Computed values

According to r2SCAN-L, Mg_{Ir} in A15 Cr3Ir (12.5% Mg-doped) has a density of states within about 0.4 eV of the Fermi energy of 1.307 states/eV per atom.

At the r2SCAN+SOC level, Y2SnC (#194) shows a mean atomic volume of 22.5 A^3/atom.

At the r2SCAN+SOC level, TiPdAu (#107) shows a calculated band gap of 0.00 eV.

According to PET-OMat-S (machine-learned potential), Se_{Te} (4-fold site) in Hf3PTe3 (#11) (1 of 12 replaced) has a substitutional energy of -0.68 eV.

At the DFT-PBEsol level, CoIrGe2 (P21) shows a density of states within about 0.4 eV of the Fermi energy of 0.529 states/eV per atom and a mixing enthalpy with respect to P213 CoGe and P213 IrGe of 12.24 meV/atom.

According to PET-OMAD-S (machine-learned potential), NbRu2Zn (#71) has a bulk modulus of 221 GPa.

At the DFT-PBEsol level, a neutral Ca vacancy in Ca2Rh3AlSi4 (P-4m2) (30-atom cell) shows a density of states within about 0.4 eV of the Fermi energy of 0.511 states/eV per atom.

According to r2SCAN+D3(BJ), CoAsO4 (#12) has a calculated E_g^dir of 2.045 eV.

According to HSEsol, the Sc2As(10-10) surface (#189) (6.3 Å thin film) (remark: doubtful: it includes the strain energy of another functional's geometry) has a surface energy of 1.22 J m-2.

At the hybrid DFT (HSE06) level, the (10-10) surface of Mg6La2Ge3 (P-62m) (7.1 Å film) shows a WF of 3.67 eV.

According to BEEF-vdW, Ga4SbP3 (P63mc) has a mixing enthalpy with respect to P63mc GaP and P63mc GaSb of 45.85 meV/atom.

At the DFT-PBEsol level, Sb_{Pt} in Cu3Au-type Pt3In (1 of 24 replaced) shows a density of states within about 0.4 eV of the Fermi energy of 0.463 states/eV per atom.

At the DFT (r2SCAN) level, HfZrTi2Si8 (#25) shows an a of 3.602 Å, a lattice constant b of 3.615 Å and a unit cell dimension c of 14.11 Å.

According to DFT-PBEsol, a neutral C vacancy (site 1 of 2) in Zr4VC2N3 (Imm2) (30-atom cell, from the pure elements) has a formation enthalpy of 0.60 eV.

According to rMGGAC, HfPd14Al (#123) has a density of states within about 0.4 eV of the Fermi energy of 0.901 states/eV per atom.

According to hybrid DFT (HSE06), Lu_{W} (site 2 of 2) in monoclinic tungsten(VI) oxide (#14) (1 of 8 replaced) (remark: doubtful) has a calculated maximum gap around the Fermi energy of 1.722 eV. Measurements on undoped WO3 (monoclinic, P21/c) find a band gap of 2.61 eV (powder, UV-vis diffuse reflectance).